Task: estimate the DFT-PBE result for intermetallic IrCuAl2 in P4/mmm (at 2 GPa).
Answer: average volume per atom 13.4 A^3/atom

Task: estimate the rev-vdW-DF2 result for SnSe in P63/mmc.
Answer: average volume per atom 27.7 A^3/atom
Experimentally, SnSe (Fm-3m) has a volume of 27.27 Å³/atom (diffraction).

Task: estimate the PET-MAD-S 1.6 (machine-learned potential) result for hexagonal Ag2O (+3% biaxial strain in the (0001) plane).
Answer: average volume per atom 14.5 A^3/atom
As measured, unstrained Ag2O (Pn-3m) has a volume of 17.98 Å³/atom (diffraction).

Task: estimate the rVV10 result for SbBN2 in C2/m.
Answer: average volume per atom 14.1 A^3/atom

Task: estimate the AM05 result for wurtzite CdS.
Answer: average volume per atom 25.3 A^3/atom
Experimentally, it has a volume of 25.12 Å³/atom (diffraction).

Q: What does DFT (LDA) give for ordered W0.75Mo0.25O3 in P4mm?
A: The average volume per atom is 13.6 A^3/atom.

Q: What does DFT-PBEsol give for intermetallic NiCuSn2 in P-3m1?
A: The average volume per atom is 17.4 A^3/atom.

Task: estimate the rev-vdW-DF2 result for WMnP2Br2 in P-6m2.
Answer: average volume per atom 23.4 A^3/atom

Task: estimate the DFT-PBE result for the manganese iron ruthenium arsenide Mn3Fe2RuAs3 in Amm2 (+0.8% uniaxial strain along [100]).
Answer: average volume per atom 13.7 A^3/atom

Q: What does DFT (LDA) give for 1T-HfS2 in P-3m1?
A: The average volume per atom is 20.7 A^3/atom.

Task: estimate the DFT-PBE result for ilmenite-type ZnSiO3 in R-3 (+0.75% uniaxial strain along [1-100]).
Answer: average volume per atom 9.4 A^3/atom
Measurements on unstrained ZnSiO3 (C2/c) find a volume of 11.05 Å³/atom (diffraction).

Task: estimate the MACE-MPA-0 (machine-learned potential) result for the indium scandium nitride In5ScN6 in Pmm2.
Answer: average volume per atom 15.9 A^3/atom